Simulation summary

When hexagonal Laves phase ScFe$_{2}$ (space group #194) is calculated with HSE06, the net moment is 1.39 μB per atom. When ScFe2 (P63/mmc) is measured, the net moment is 0.967 μB/atom (at 4.2 K, by magnetometry).

When TiOCl (space group #59) is calculated with r2SCAN+D4, the spin moment of Ti is 0.65 μB.

When B1 TiC is calculated with r2SCAN+rVV10, the elastic constant C33 is 543 GPa, the elastic constant C44 is 189 GPa and the elastic constant C66 is 189 GPa. When it is measured, the C44 is 175 GPa (cubic, single crystal, 298 K).

We ran LC-ωPBE on NaSmP$_{2}$S$_{6}$ (space group #14) (at the r²SCAN equilibrium geometry) (remark: 4f levels left out) and found that its theoretical least direct gap is 9.00 eV.

When Be3Mn4Si3O12S (space group P-43n) is calculated with r²SCAN, the elastic constant C33 is 171 GPa, the elastic constant C44 is 54.7 GPa and the elastic constant C66 is 54.7 GPa.

When KAg2SbS4 (space group I-42m) is calculated with HSE06+D3, the theoretical band gap is 1.34 eV.

We ran PET-OMat (a learned potential that was trained on PBE), at its own relaxed structure and not DFT's on anti-CdCl2-type Y$_{2}$C and found that its volume is 22.9 Å³ per atom. When it is measured, the volume is 22.71 Å³/atom (diffraction).

When cubic BaSnO$_{3}$ (space group #221) is calculated with optB86b-vdW, the elastic constant C33 is 275 GPa, the elastic constant C44 is 95.4 GPa and the elastic constant C66 is 95.4 GPa.